We ran r2SCAN+rVV10 on tin monoxide (space group R3, rhombohedral) and found that its volume per atom is 18.3 Å³/atom. Measurements on SnO (P4/nmm) find a volume of 17.48 Å³/atom (diffraction).
We ran r2SCAN+rVV10 on SnCo2Zr2Te (space group R3m, rhombohedral) and found that its volume per atom is 18.5 Å³/atom.
When indium monoxide (space group Pnnm, orthorhombic) is calculated with DFT-r2SCAN, the volume per atom is 17.5 Å³/atom.
We ran DFT-r2SCAN on Ba2ZrTeO6 (space group R3m) and found that its volume per atom is 15.6 Å³/atom.
When Mg3S2O10H2 (space group P43212, tetragonal) is calculated with DFT-r2SCAN, the volume per atom is 10.6 Å³/atom. When Mg3S2O10H2 (P43212) is measured, the volume is 10.53 Å³/atom (293 K, diffraction).
We ran DFT-r2SCAN on BiZnAs (space group P41212, tetragonal) and found that its volume per atom is 29.1 Å³/atom.
When Al4Mg (space group I4/mmm, tetragonal) is calculated with DFT-r2SCAN, the volume per atom is 17.0 Å³/atom.
We ran DFT-r2SCAN on SrPtAl4Ge2 (space group P4/mmm) and found that its volume per atom is 19.3 Å³/atom.
We ran DFT-r2SCAN on OsRuReB6 (space group Ama2, orthorhombic) and found that its volume per atom is 9.0 Å³/atom.
We ran DFT-r2SCAN on ZnIrAs (space group C2/m, monoclinic) and found that its volume per atom is 16.4 Å³/atom.
We ran DFT-r2SCAN on CsKHfMoN4 (space group P213) and found that its volume per atom is 20.1 Å³/atom.
We ran DFT-r2SCAN on HgGe2Si20P6H6 (space group R-3, rhombohedral) and found that its volume per atom is 21.8 Å³/atom.
We ran DFT-r2SCAN on Zn3Pr4Ca2 (space group I4/mmm, tetragonal) and found that its volume per atom is 30.6 Å³/atom.
When CoNi2KO6 (space group C2/m, monoclinic) is calculated with r2SCAN+U, the volume per atom is 12.8 Å³/atom.
We ran DFT-r2SCAN on PdNi4Co4 (space group I4/mmm, tetragonal) and found that its volume per atom is 11.1 Å³/atom.
We ran DFT-r2SCAN on ZnW3V2Ti2 (space group P4mm, tetragonal) and found that its volume per atom is 15.2 Å³/atom.
We ran r2SCAN+rVV10 on Bi3Y4Te3 (space group P4mm, tetragonal) and found that its volume per atom is 30.4 Å³/atom.
We ran DFT-r2SCAN on Co4Mn2HfSi (space group P4/mmm, tetragonal) and found that its volume per atom is 12.3 Å³/atom.
When RhRuLaB2 (space group F222, orthorhombic) is calculated with DFT-r2SCAN, the volume per atom is 15.1 Å³/atom.
When Sn3In3Li2 (space group R-3m, rhombohedral) is calculated with DFT-r2SCAN, the volume per atom is 27.6 Å³/atom.
When Nb3Ti3Fe2Ba7KO24 (space group R3m, rhombohedral) is calculated with r2SCAN+U, the volume per atom is 13.2 Å³/atom.
We ran r2SCAN+rVV10 on ZrY2S5 (space group Pnma, orthorhombic) and found that its volume per atom is 20.2 Å³/atom.
When ferric oxide (space group C2/m, monoclinic) is calculated with DFT-HSE06, the volume per atom is 11.8 Å³/atom. When Fe2O3 (R-3c) is measured, the volume is 10.06 Å³/atom (diffraction).
When WZrGe (space group P4/nmm, tetragonal) is calculated with DFT-r2SCAN, the volume per atom is 17.7 Å³/atom.
When AlHfB4 (space group P6/mmm, hexagonal) is calculated with DFT-r2SCAN, the volume per atom is 9.2 Å³/atom.
We ran DFT-r2SCAN on Ca3BC17 (space group Amm2, orthorhombic) and found that its volume per atom is 10.5 Å³/atom.
When filled skutterudite Fe4EuP12 is calculated with DFT-r2SCAN, the volume per atom is 13.9 Å³/atom.
When YSiBrF4 (space group P21/m, monoclinic) is calculated with DFT-r2SCAN, the volume per atom is 20.9 Å³/atom.
We ran DFT-PBEsol on Mo2C8O2NCl4 (space group Amm2) and found that its volume per atom is 14.8 Å³/atom.
We ran DFT-r2SCAN on Ca2NiCuH6 (space group Fm-3m) and found that its volume per atom is 8.9 Å³/atom.
When CuLi (space group Pm-3m, cubic) is calculated with DFT-r2SCAN, the volume per atom is 12.4 Å³/atom.
We ran DFT-r2SCAN on Mg3TiO3N (space group P4/mmm) and found that its volume per atom is 9.4 Å³/atom.